Simulation summary

a (001)-oriented alpha-AgVO3 surface [C2/c] (5.3 Å thick) was studied in HISS, where its calculated lowest direct bandgap equals 4.057 eV.
The (001) surface of SrLa2SnO6 [P21/c] (6.0 Å film) was studied in hybrid DFT (HSE06), where its calculated lowest direct bandgap equals 3.801 eV.
Experimentally, GaP0.5As0.5 (alloy, F-43m) has a smallest direct gap of 2.04 eV (polycrystal, 1e+17 carriers per cm³, 300 K, electroreflectance). a (010)-oriented ordered GaP0.5As0.5 surface [P21/m] (5.9 Å thick) was studied in MS-B86bl, where its calculated lowest direct bandgap equals 0.190 eV.
a (11-20)-oriented Ca2NH surface [R-3m] (7.1 Å thick) was studied in GW (G0W0 from r2SCAN), where its calculated lowest direct bandgap equals 2.483 eV.
The (100) surface of CaHfS3 [Pnma] (7.0 Å film) was studied in GW (G0W0 from r2SCAN), where its calculated lowest direct bandgap equals 3.907 eV.
a (001)-oriented SrGeN2 surface [P21/c] (7.9 Å thick) was studied in HSE12s+SOC, where its calculated lowest direct bandgap equals 2.448 eV.
Measurements on bulk YCuOSe (tetragonal, P4/nmm) find an optical gap of 2.58 eV (powder, direct, diffuse reflection). Within hybrid DFT (HSE06), a (100)-oriented YCuOSe surface [P4/nmm] (3.8 Å thick) is found to have a calculated lowest direct bandgap of 1.988 eV.
Within DFT-PBEsol, the (010) surface of CuCdAlS3 [Cm] (7.6 Å film) is found to have a calculated lowest direct bandgap of 1.567 eV.
Within TASK, the (100) surface of Sb2OS2 [Cmc21] (7.7 Å film) (remark: doubtful: the cells may differ in a second way, such as a distortion that only some of them made, so their differences needn't come from the stated change) is found to have a calculated lowest direct bandgap of 2.013 eV.
Within hybrid DFT (HSE06), a (100) film of InAlO3 (~10 Å thick, indexed on the ordered crystal's axes, outermost O replaced by Se) is found to have a calculated lowest direct bandgap of 2.051 eV.
Within hybrid DFT (HSE06), ordered In0.5Al0.5S [Ima2] is found to have a calculated lowest direct bandgap of 2.247 eV and a reciprocal of the direction-averaged inverse hole effective mass of 0.602 mₑ.
A sheet of PtTeSe4 [P-1] (1L nanosheet) was studied in HSEsol, where its calculated lowest direct bandgap equals 1.187 eV.
Within DFT (r2SCAN), Mg2CdHgSe4 [P3m1] is found to have a calculated lowest direct bandgap of 0.933 eV.
NaHF2 [Pnnm] was studied in SCAN, where its calculated lowest direct bandgap equals 7.895 eV.
CuGaSTe [Cc] was studied in hybrid DFT (HSE06), where its calculated lowest direct bandgap equals 1.712 eV.
The (100) surface of AgIBr2 [C2/m] (7.4 Å film) was studied in hybrid DFT (HSE06), where its calculated lowest direct bandgap equals 1.813 eV.
A sheet of As2SSe2 [R-3m] (2 monolayers) was studied in TM, where its calculated lowest direct bandgap equals 0.841 eV.
a (11-20)-oriented InAlPSb surface [R3m] (6.3 Å thick) was studied in hybrid DFT (HSE06), where its calculated lowest direct bandgap equals 0.860 eV.
a (100)-oriented SrZnSb2 surface [I4/mmm] (8.7 Å thick) was studied in hybrid DFT (HSE06), where its calculated lowest direct bandgap equals 0.228 eV.
A sheet of Sn2ZnO3 [Pmn21] (2 monolayers) was studied in DFT (LDA), where its calculated lowest direct bandgap equals 1.938 eV.
Within hybrid DFT (HSE06), a (100)-oriented Mg2TaN3 surface [Cmc21] (5.1 Å thick) is found to have a calculated lowest direct bandgap of 3.596 eV.
Within DFT-PBEsol, TiSiO4 [P21/c] is found to have a calculated lowest direct bandgap of 1.488 eV.
Within hybrid DFT (HSE06), the (11-20) surface of NaLiO2 [P63/mmc] (6.6 Å film) is found to have a calculated lowest direct bandgap of 3.855 eV.
Within hybrid DFT (HSE06), a (100)-oriented Cs2CaI4 surface [I4/mmm] (9.1 Å thick) is found to have a calculated lowest direct bandgap of 4.473 eV.
The (001) surface of CuPdBiSe3 [P212121] (6.7 Å film) was studied in hybrid DFT (HSE06), where its calculated lowest direct bandgap equals 1.613 eV.
Within hybrid DFT (HSE06), a (100)-oriented PdF4 surface [Fdd2] (11.5 Å thick) is found to have a calculated lowest direct bandgap of 1.623 eV.
When CdSe (hexagonal, P63mc) is measured, the band gap is 1.74 eV. CdSe [P42/mnm] was studied in N12, where its calculated lowest direct bandgap equals 0.705 eV.
Within HISS, Sr5SSe4 [I4/mmm] is found to have a calculated lowest direct bandgap of 3.539 eV and a reciprocal of the direction-averaged inverse hole effective mass of 0.480 mₑ.
As measured, bulk SiP (Cmc21) has a band gap of 1.71 eV. A sheet of SiP [R-3m] (3 layers) was studied in vdW-DF2, where its calculated lowest direct bandgap equals 2.060 eV.
Within hybrid DFT (HSE06), the (110) surface of MgScGa [F-43m] (6.8 Å film) is found to have a calculated lowest direct bandgap of 0.205 eV.
Within HISS, the (100) surface of Hg3Zn2Te5 [C2] (15.0 Å film) is found to have a calculated lowest direct bandgap of 1.876 eV.
a (010)-oriented Cd3S2Te surface [Imm2] (19.3 Å thick) was studied in hybrid DFT (HSE06), where its calculated lowest direct bandgap equals 1.614 eV.